First-principles data

orthorhombic VRh in #65, (100) surface, 8.6 Å film by PET-OMat-S (machine-learned potential) → surface energy 2.60 J/m²
ScGaN2 in Cm, (010) surface, 6.7 Å film by HSE06 → ionization potential 4.84 eV
Ta2WMo2Si3 in C2/c, neutral W-on-Ta antisite, 32-atom cell by r2SCAN+D3(BJ)+SOC → density of states within about 0.4 eV of the Fermi level 0.470 states/eV per atom
Nb5Pd4As4, (110) film, about 7 Å thick, with Au for the outermost Pd by LDA → density of states within about 0.2 eV of the Fermi level 0.661 states/eV per atom
hexagonal Nb3V2N5 in #187, As_N center (next to 3 Nb and 3 V), 1 in 20 by rMS-RPBEl → density of states within about 0.4 eV of the Fermi level 0.203 states/eV per atom
monoclinic SiSTe in #14 by rev-vdW-DF2 → median energy of the optical transitions 4.769 eV, hole mass (harmonic mean over directions) 1.316 m_e
hexagonal BaGaAl in #187, (11-20) surface, 17.7 Å film by HSE06 → density of states within about 0.2 eV of the Fermi level 0.504 states/eV per atom
monoclinic MnZnF4 in #14, (010) surface, 9.6 Å film by PBEsol (remark: not the ground state) → net magnetic moment 0.83 μB per atom
tetragonal SrFe2P2 in #139, (101) surface, 10.7 Å film by r²SCAN (remark: doubtful) → work function 4.28 eV
monoclinic Sr3YIr8 in #8, He_i^{0} center, 36-atom cell, from the pure elements by MS-PBEl (remark: doubtful: it includes the strain energy of another functional's geometry) → formation energy 2.78 eV
tetragonal Ba2F2BrI in #99, V_Br^{0} center, 24-atom cell by r2SCAN+D3(BJ)-ATM → calculated widest gap near the Fermi level 3.732 eV, calculated gap between filled and empty levels 0.745 eV
PdAu2Cu2Zn2, (001) film, about 12 Å thick (on the ordered crystal's own axes), with In for the outermost Au by PBEsol → density of states within about 0.2 eV of the Fermi level 0.362 states/eV per atom
rhombohedral TiNb2Mo4Al in #166, (10-10) surface, 5.2 Å film by HSE06 (remark: doubtful: it includes the strain energy of another functional's geometry) → surface energy 2.69 J/m²
orthorhombic ordered GaAs0.125Sb0.875 in #38, As_i^{0} center, 32-atom cell, from the pure elements by r²SCAN → formation energy 2.57 eV
tetragonal SrCaSi in #129 by SevenNet-l3i5 (machine-learned potential) → elastic constant C44 13.86 GPa, Poisson's ratio (Hill average) 0.285, longitudinal speed of sound in a polycrystal 4.542 km/s, transverse speed of sound in a polycrystal 2.491 km/s, elastic Debye temperature 261.9 K
TiRuFeGe in F-43m, (110) surface, 4.2 Å film by r2SCAN+rVV10 (remark: doubtful) → largest spin moment on one atom 2.420 μB
orthorhombic cesium metavanadate in #57, (010) surface, 18.2 Å film by r²SCAN → surface energy 0.18 J/m²
tetragonal TiV5Cr2 in #139 by r²SCAN → lattice constant a 5.935 Å, lattice constant c 5.945 Å, density 6.447 g/cm³, mean distance to the nearest neighbour 2.572 Å, mean distance from Cr to its 8 nearest neighbours 2.572 Å
triclinic Ga4Al2AsSb5 in #1, Ga_Al^{0} center (next to 4 Sb), 36-atom cell by r²SCAN → calculated widest gap near the Fermi level 0.237 eV, calculated gap between filled and empty levels 0.237 eV
tetragonal YRh2As2 in #129, Rh_i^{0} center, 30-atom cell by r²SCAN → largest shift of a host atom 0.409 Å
WMoSi2 in P4mm, (110) surface, 6.7 Å film by optB86b-vdW (remark: doubtful: it includes the strain energy of another functional's geometry) → surface energy 2.46 J/m²
tetragonal Hg2PoTe in #123, Ag_Po center, 1 in 8 by r²SCAN → lattice constant a 4.350 Å, lattice constant c 6.149 Å, mean distance from the doped site to its 6 nearest neighbours 2.975 Å, change in volume per atom -1.139 %
In4S2Se3Te, neutral Se vacancy (site 2 of 3) in a sheet, 20-atom cell by HSE06 (remark: doubtful) → electron affinity 5.29 eV
BaCuSF in P4/nmm, (100) surface, 12.1 Å film by HSE06 → calculated band gap 2.81 eV [experiment: bulk BaCuSF (P4/nmm): band gap = 3.2 eV (optical measurement)]
tetragonal Ti3Te2 in #139, nanosheet, 3 layers by HSE06+D3(BJ) → density of states within about 0.2 eV of the Fermi level 0.459 states/eV per atom
trigonal Zr3PtNiAuZn3 in #143, Hf_Zr center, 1 in 9 by r2SCAN+SOC → density of states within about 0.4 eV of the Fermi level 0.548 states/eV per atom
tetragonal Ti3MoRuCo in #99, V_Ti^{0} center (next to 4 Co, 4 Ru and 6 Ti), 24-atom cell, from the pure elements by PBEsol → formation energy 3.89 eV
orthorhombic Li4CuNCl2 in #71, (100) surface, 3.6 Å film by HSE06 → calculated band gap 2.96 eV
W5Mo7 in C2/m, (100) surface, 20.0 Å film by PBEsol → surface energy 3.33 J/m²
rhombohedral Zr3O in #167, W_Zr center, 16.7% W by PBEsol → density of states within about 0.4 eV of the Fermi level 0.690 states/eV per atom
triclinic polonium tetraiodide in #2 by r2SCAN+D3(BJ) → calculated widest gap near the Fermi level 1.754 eV, calculated gap between filled and empty levels 1.754 eV
beta-zirconium monosilicide, Zn_Si center, 1 in 12 by mBEEF (remark: doubtful: it includes the strain energy of another functional's geometry) → substitution energy 0.72 eV